DFT results

Formula  Space group  System  Functional  Calculated smallest direct gap [eV]  Energy relative to the unstrained cell [meV/atom]  Shear stress [GPa]  measured
zinc-blende BP  F-43m  shear strain of +4.5% between the [110] and [001] directions  r2SCANh  3.610  14.89  9.151  BP (F-43m): smallest direct gap 4.25 eV (film, photo- and electroreflectance)